DFT results

With DD-RSH-CAM with spin-orbit coupling, we obtain for As₄HgMgSi₂ (I4̄, no. 82) a theoretical band gap of 1.51 eV. With DFT (r2SCAN), we obtain for CaRh₅Sc₄ (P4/mmm, no. 123) a net magnetic moment of 0.00 μB/atom. With r²SCANh, we obtain for CCa₁₆O₄₈Sn₁₅ (P1̄, no. 2) a volume of 12.3 Å³/atom. Calculations on the (100) surface of LiTl3O2 (C2/m) with band alignment in G0W0 (on r²SCAN's bands) yield a limiting barrier from GaAs by G0W0 of -0.38 eV. With r²SCANh, we obtain for FeAl₂O₄ (iron(II) aluminate) (I4₁/amd, no. 141) a net magnetic moment of 0.00 μB/atom. Calculations on Fe₂Ge₂La (I4/mmm, no. 139) with DFT (PBEsol) yield a shear modulus of 64 GPa and a Young's modulus of 164 GPa. Calculations on the (100) InLaNi₂ surface (Pmma, no. 51) with RPBE yield an adsorption energy of CO by RPBE of -1.93 eV. Calculations on CsLaMo₂O₈ (C2/c, no. 15) with hybrid DFT (HSE06) yield a net magnetic moment of 0.00 μB/atom. Calculations on Fe7Al3 (C2/m) with DFT (r2SCAN) yield a formation energy of -0.17 eV/atom. Calculations on AgLuSn (P6̄2m, no. 189) with DFT (r2SCAN) yield a density of 9.83 g/cm³, an energy above competing phases of 15 meV/atom, a cohesive energy of 4.00 eV/atom and a states at Fermi level of 0.13 per eV per atom. Calculations on melilite-type Be₂GeLa₂O₇ with DFT (r2SCAN) yield a density of 5.45 g/cm³, an energy above competing phases of -21 meV/atom and a cohesive energy of 6.37 eV/atom. Calculations on the (211) B2 GaRu surface (Pm3̄m, no. 221) with DFT (r2SCAN) yield a work function of 4.61 eV. Calculations on the (100) beta-gallia surface with HSE06, as a correction to r²SCAN yield an electron affinity by HSE06 of 3.89 eV and an ionisation energy by HSE06 of 8.06 eV. When it is measured, the electron affinity is 4 eV (single crystal, (100) face, photoemission spectroscopy). With DFT (r2SCAN), we obtain for CaO₆Si₂Zn clinopyroxene a shear modulus of 62 GPa and a Young's modulus of 158 GPa. Calculations on BLa₂Pd₆ (Fm3̄m, no. 225) with DFT (r2SCAN) yield a density of 9.80 g/cm³, an energy above competing phases of 22 meV/atom, a cohesive energy of 5.04 eV/atom and a states at Fermi level of 1.24 per eV per atom. Calculations on BiSb2Se4 (Cmcm) with HSE06 with spin-orbit coupling yield a narrowing of HSE06's band gap by spin-orbit coupling of 0.00 eV. With r²SCAN+U+rVV10, we obtain for the (111) surface of Rb2NaMoCl6 (Fm-3m) a surface energy of 0.33 J/m2. Calculations on the (022̄1) Ge₆₄Pt surface (R3̄m, no. 166) with DFT (r2SCAN) yield a surface energy of 1.07 J/m2. With DFT (r2SCAN), we obtain for Al₂Ni₄Ti₃ (P3̄m1, no. 164) a formation energy of -0.55 eV/atom. With DD-r²SCANH with spin-orbit coupling, we obtain for Na2Sn(SeO4)2 (R-3m) a theoretical band gap of 5.36 eV. With DFT (r2SCAN), we obtain for Al₂La₂Sn (Cmcm, no. 63) a volume of 28.1 Å³/atom. With r²SCAN+rVV10, we obtain for Nb4WSe10 (R3m) a shear modulus of 28 GPa and a Young's modulus of 69 GPa. With DFT (r2SCAN), we obtain for MgNi4O5(O2)2 (P2/c) a density of 3.93 g/cm³, an energy above competing phases of 272 meV/atom and a cohesive energy of 4.22 eV/atom. Calculations on Ge₃Ni₁₂V (P4/mmm, no. 123) with r²SCAN+rVV10 yield a net magnetic moment of 0.00 μB/atom. With DFT (r2SCAN), we obtain for scheelite-type AgTcO4 (I41/a) a density of 5.52 g/cm³, an energy above competing phases of -155 meV/atom and a cohesive energy of 4.63 eV/atom. Calculations on the (100) surface of Ni3CuN (Pm-3m) with DFT (r2SCAN) yield an adsorption energy of H by r2SCAN of -0.74 eV. With DFT (r2SCAN), we obtain for the (010) surface of Y3ZrN4 (Cmmm) a surface energy of 1.25 J/m2. Calculations on Au₃Ba₆Rh (P2₁/c, no. 14) with DFT (r2SCAN) yield a density of 6.35 g/cm³, an energy above competing phases of 18 meV/atom, a cohesive energy of 3.34 eV/atom and a states at Fermi level of 0.65 per eV per atom. Calculations on Li₆Ni₉O₃₂P₈ (P1̄, no. 2) with r²SCAN+U yield a density of 4.01 g/cm³ and an energy above competing phases of 1 meV/atom. Calculations on AsO₃Pr (P2₁/c, no. 14) with r²SCAN+rVV10 yield a shear modulus of 46 GPa and a Young's modulus of 118 GPa. Calculations on Ge₂InY₂ (P4/mbm, no. 127) with DFT (r2SCAN) yield a density of 6.38 g/cm³, an energy above competing phases of -1 meV/atom, a cohesive energy of 4.49 eV/atom and a states at Fermi level of 0.45 per eV per atom. Calculations on the (130) surface of Hf4BN2 (Cmcm) with RPBE yield an adsorption energy of H by RPBE of -1.25 eV, an adsorption energy of Cl by RPBE of -2.57 eV and an adsorption energy of H less that of Cl by RPBE of 1.32 eV.